Calculated properties

Crystal, Symmetry, System, observed, Method, Remark, Result
LuAuGe, P63mc, "+2% uniaxial strain along [1-100], other dimensions held", -, LDA, -, density of states within about 0.2 eV of the Fermi level 0.196 states/eV per atom
YGe3, Cmcm, +2% uniaxial strain along [010], -, CHGNet 0.3.0 (machine-learned potential), -, volume 21.2 Å³ per atom
MgCaO2, #166, -, -, LDA, -, volume 11.0 Å³ per atom
TiVS4, #10, cell parameters taken from HfVS4, -, HSE06+D3(BJ), -, magnetic moment 0.17 μB per atom
chalcopyrite AgTlSe2, -, -0.75% (100) biaxial strain, -, r²SCAN, -, lowest optical phonon at the zone centre (negative if imaginary) 22.70 cm⁻¹
VTaP2, #26, -, -, r²SCAN, -, density 8.223 g/cm³; mean distance to the nearest neighbour 2.405 Å; lattice constant a 3.288 Å; lattice constant b 6.225 Å; lattice constant c 5.798 Å; mean distance from the Ta site to its 10 nearest neighbours 2.711 Å
Li5PS, #123, -, -, GGA-PBEsol, -, electron effective mass 0.51 electron masses
ordered Sr0.25Ca0.75O, #221, +1% (001) biaxial strain, -, GGA-PBEsol, without LO-TO splitting, highest zone-center phonon 406 cm⁻¹
Nb4Mo3Pt, #47, "+4.5% biaxial strain in (001), no Poisson relaxation", -, GGA-PBEsol, -, lowest optical phonon at the zone centre (negative if imaginary) 47.35 cm⁻¹
W2O2ClF5, #12, -, -, rVV10, -, formation energy -2.33 eV per atom
NaAlSe2, #5, uniaxial strain ∥ [010]: -2.4%, unstrained NaAlSe2 (C2/c): volume 24.88 Å³/atom (diffraction), MACE-MPA-0 (machine-learned potential), -, volume 36.3 Å³ per atom
BiFeB2O6, #148, cell parameters taken from YFeB2O6, -, GGA-PBEsol, -, lowest optical phonon at the zone centre (negative if imaginary) 108.0 cm⁻¹
ZnSiPSb, #24, -, -, HSE, -, calculated band gap 1.11 eV
TaZn2Sb, #119, -, -, r²SCAN, -, phonon-limited resistivity at 300 K 29.2 μΩ cm
Zn2HgSe3, I212121, -, -, LDA, -, volume 21.3 Å³ per atom
L12 HfIr3, -, -, volume 15.13 Å³/atom (diffraction), LDA, -, volume 14.8 Å³ per atom
Cd6SeTe5, #146, -, -, Stillinger-Weber (force field), -, shear modulus (Hill average) 21.34 GPa; Young's modulus (Hill average) 55.17 GPa; elastic constant C11 74.23 GPa; elastic constant C12 31.10 GPa; elastic constant C13 27.56 GPa; elastic constant C33 77.62 GPa
Zr2CoNi, #11, +1% (001) biaxial strain, -, MACE-MPA-0 (machine-learned potential), -, volume 16.7 Å³ per atom
Rh5Cu, #123, -, -, HISS, -, lowest optical phonon at the zone centre (negative if imaginary) 89.62 cm⁻¹
ordered Mg0.25Cd0.75Se0.75Te0.25, #156, -, -, r²SCAN, -, volume 29.8 Å³ per atom
Lu2NbPO8, #111, -, -, r²SCAN+D3(BJ), -, mean electronic relative permittivity 4.141; long-wavelength refractive index (mean over directions) 2.035; birefringence (extraordinary less ordinary index) 0.094
Ba2Mg3Al, #166, -, -, SevenNet-0 (machine-learned potential), -, shear modulus (Hill average) 12.37 GPa; Young's modulus (Hill average) 31.91 GPa; elastic constant C11 43.14 GPa; elastic constant C12 18.51 GPa; elastic constant C13 16.99 GPa; elastic constant C33 37.30 GPa
V2Al, #63, external pressure of 3 GPa, -, r²SCAN, -, density of states within about 0.2 eV of the Fermi level 0.804 states/eV per atom
ordered InP0.25As0.25Sb0.5, #82, -, -, r²SCAN+D3(BJ), doubtful: it includes the strain energy of another functional's geometry, formation energy -0.27 eV per atom
Ta2Al, #194, -, "Ta2Al (P42/mnm): formation enthalpy -34.2 kJ/mol (298 K, Knudsen effusion mass spectrometry)", GGA-PBEsol, -, formation energy -0.11 eV per atom
B4CO4, #82, -, -, SevenNet-l3i5+D3(BJ) (machine-learned potential), -, elastic constant C44 260.8 GPa; Poisson's ratio (Hill average) 0.183; longitudinal speed of sound in a polycrystal 12.46 km/s; transverse speed of sound in a polycrystal 7.761 km/s; elastic Debye temperature 1359 K
MgCa3O4, #47, -, -, MACE-MPA-0 (machine-learned potential), -, formation energy -2.96 eV per atom
Mg2CdZn2Te5, R3m, -, -, r²SCAN, -, volume 31.9 Å³ per atom
A15 niobium-tin, -, uniaxial strain ∥ [001]: +0.8%, -, WC, -, density of states within about 0.2 eV of the Fermi level 1.401 states/eV per atom
ordered Ba0.5Sr0.5Al2, #44, -, -, TM, doubtful: it includes the strain energy of another functional's geometry, formation energy -0.21 eV per atom
CdAlAsS, #160, cell parameters taken from CdGaAsS, -, WC, -, lowest optical phonon at the zone centre (negative if imaginary) 54.68 cm⁻¹
wurtzite zinc selenide, #186, -4.5% (10-10) biaxial strain, "unstrained ZnSe (F-43m): electronic permittivity 6.2, refractive index 2.41 (at 10600 nm)", r²SCAN+D4, -, lowest optical phonon at the zone centre (negative if imaginary) 44.28 cm⁻¹; mean electronic relative permittivity 6.335; long-wavelength refractive index (mean over directions) 2.517